First-principles data

| crystal | symmetry | functional | bulk modulus [GPa] | measured |
|---|---|---|---|---|
| titanium niobium nitride Ti13Nb3N16 | No. 221 | r2SCAN | 303 | - |
| WOS | No. 160 | r2SCAN+D4 | 82 | - |
| lead lutetium bismuth telluride PbLu6Bi9Te24 | No. 160 | r2SCAN+rVV10 | 29 | - |
| Sr2ScO3F | No. 129 | r2SCAN | 105 | - |
| K5AgPb3I12 | Pm | r2SCAN | 5 | - |
| NaSr3AlAs2Se2 | No. 10 | r2SCAN+rVV10 | 46 | - |
| orthorhombic perovskite LaGaO3 | - | r2SCAN | 180 | bulk modulus 165 GPa (second-order Birch-Murnaghan fit to published V-P data) |
| BeGa2SnP4 | I-4 | r2SCAN | 83 | - |
| rock-salt TiN | Fm-3m | r2SCAN | 298 | bulk modulus 292 GPa |
| Al23Ge6MoO48 | No. 6 | r2SCAN | 191 | - |
| sodium gallium oxide NaGaO2 | No. 62 | r2SCAN+rVV10 | 85 | - |
| ordered ZnGe0.5Si0.5As2 | No. 82 | r2SCAN | 73 | - |
| Cu-In compound Cu3In | No. 221 | r2SCAN | 129 | - |
| Sc4N3H3 | No. 164 | r2SCAN | 139 | - |
| Ca3Te2Se | No. 194 | r2SCAN+rVV10 | 45 | - |
| BeCN2 | No. 36 | r2SCAN+rVV10 | 205 | - |